- NPdV3 (space group Pm-3m): LDA mean atomic volume 11.5 A^3/atom
- AgNbO3 (space group P4mm): PET-OMAD-S (machine-learned potential) mean atomic volume 12.4 A^3/atom; vs measured: AgNbO3 (Pbcm): volume = 12.15 Å³/atom (292 K, diffraction)
- wurtzite BP, +0.8% [0001] uniaxial strain: r2SCAN mean atomic volume 11.7 A^3/atom; vs measured: unstrained BP (F-43m): volume = 11.68 Å³/atom (diffraction)
- AuInNiPd (space group Pmmm): SevenNet-0 (machine-learned potential) (remark: doubtful: it relaxed to a cell whose proportions differ from the given one's by over 8%) mean atomic volume 16.1 A^3/atom
- Ge2BiSbSe6 (space group R3): r2SCAN+D3(BJ) mean atomic volume 27.3 A^3/atom
- NaCl-type GaTe: LDA mean atomic volume 24.3 A^3/atom; vs measured: GaTe (C2/m): volume = 29.94 Å³/atom (diffraction)
- GaBNP (space group P3m1), at 4 GPa: PBEsol mean atomic volume 11.4 A^3/atom
- Zr2VAl3 (space group R-3m), +1.2% uniaxial strain along [0001]: r2SCAN mean atomic volume 17.8 A^3/atom
- Al3BN3Sb (space group P3m1): r2SCAN+rVV10 mean atomic volume 13.5 A^3/atom
- Hf2RuTa (space group P4/mmm): SevenNet-l3i5 (machine-learned potential) mean atomic volume 18.8 A^3/atom
- BaBi2Te4 (space group R-3m): r2SCAN+rVV10 mean atomic volume 37.1 A^3/atom
- Li3S4Sb (space group I-42m): r2SCAN mean atomic volume 21.8 A^3/atom
- Hf4InN4 (space group I4/m): PET-OMat-S (machine-learned potential) mean atomic volume 14.3 A^3/atom
- Ca6HfO8 (space group Fm-3m): r2SCAN+D3(BJ) mean atomic volume 14.2 A^3/atom
- GaTl2Zr (space group I4/mmm): PBEsol mean atomic volume 21.3 A^3/atom
- Rb3LaCl6 (space group C2/m): SevenNet-0 (machine-learned potential) mean atomic volume 38.3 A^3/atom
- K3SeH (space group Pm-3m): LDA mean atomic volume 24.4 A^3/atom
- MgSiV (space group P4/nmm), under 4 GPa: HSE12s+SOC mean atomic volume 15.4 A^3/atom
- Ag2BeS4Ti (space group I-42m): SevenNet-l3i5 (machine-learned potential) mean atomic volume 20.6 A^3/atom
- ordered Pd2In0.5Ga0.5Al2 (space group C2/m), under 3 GPa: HISS mean atomic volume 16.3 A^3/atom
- SrRh2B2N (space group I4/mmm): MS2 mean atomic volume 12.5 A^3/atom
- ordered Hg0.25Cd0.75Te (space group I-42m): r2SCAN mean atomic volume 35.3 A^3/atom
- cristobalite-type NOP (space group I212121), biaxial ε∥ = -1%, (010) plane: PBEsol mean atomic volume 12.4 A^3/atom
- Al4P2AsSb (space group Amm2), +1.5% biaxial strain in the (001) plane: GFN1-xTB (tight binding) mean atomic volume 22.5 A^3/atom
- NbZr6 (space group R-3): PBEsol mean atomic volume 21.4 A^3/atom
- Al3CHf6N2 (space group C2/m): PBEsol mean atomic volume 15.7 A^3/atom
- ordered Sn0.2Si0.8 (space group C2/m): GFN1-xTB (tight binding) mean atomic volume 23.6 A^3/atom
- AgGaMg2Se4 (space group I-42m): BEEF-vdW mean atomic volume 26.8 A^3/atom
- CuIr3 (space group Pmmm): PET-OMAD-S (machine-learned potential) mean atomic volume 13.5 A^3/atom
- ordered Si0.5Ge0.5O2 (space group P2/c): PBEsol mean atomic volume 8.4 A^3/atom
- Au2Mo3Ta (space group Amm2): PBEsol mean atomic volume 16.1 A^3/atom
- ordered ZnS0.2Se0.8 (space group R3m): Stillinger-Weber (force field) mean atomic volume 22.2 A^3/atom